formula & symmetry & case & method & remark & result & measured \\
\hline
IrCo$_{3}$Mo$_{12}$ & Fm$\bar{3}$ & - & r2SCAN meta-GGA & - & volume 14.7 A^3/atom & - \\
C$_{6}$Cl$_{4}$S$_{4}$ & P2$_{1}$/c & +1.2% [001] uniaxial strain & r²SCAN+D3(BJ) & - & harmonic mean of the directional hole effective masses 2.865 m0; E$_{strained}$ − E$_{unstrained}$ -0.045 meV/atom; uniaxial tensile stress (negative in compression) 0.016 GPa & - \\
TlSc$_{2}$Se & R3m & - & rSCAN & doubtful: it includes the strain energy of another functional's geometry & E$_{form}$ -1.05 eV per atom & - \\
Al$_{4}$PAs$_{3}$ & Amm2 & - & PET-OMAD-S (machine-learned potential) & - & wavenumber of the lowest-lying optical phonon at the Brillouin zone centre (negative if imaginary) 66.70 cm⁻¹ & - \\
MgCd3SSe3 & P3m1 & - & PET-OMat-S (machine-learned potential) & - & G$_{VRH}$ 16.06 GPa; Young's modulus E in the Hill approximation 43.19 GPa; elastic stiffness coefficient c$_{11}$ 68.50 GPa; elastic stiffness coefficient c$_{12}$ 38.00 GPa; elastic stiffness coefficient c$_{13}$ 31.56 GPa; elastic stiffness coefficient c$_{33}$ 76.35 GPa & - \\
CuAu & Pm$\bar{3}$m & under biaxial strain of +1.2% in the (001) plane & SG4 & - & volume 14.1 A^3/atom & unstrained CuAu (P4/mmm): volume = 14.39 Å³/atom (diffraction) \\
gadolinium orthoniobate & C2/c & uniaxially strained by +2% along [010], zero transverse strain & HSE06 hybrid DFT & - & harmonic mean of the directional hole effective masses 1.560 m0; largest single-site spin moment (m$_{max}$) 6.941 Bohr magnetons & - \\
Si$_{4}$H$_{8}$N$_{2}$S$_{2}$ & C2/c & - & r²SCAN+rVV10 & - & min. N–1NN distance 1.467 angstrom; longest N–neighbour distance in the first coordination sphere 1.467 angstrom & - \\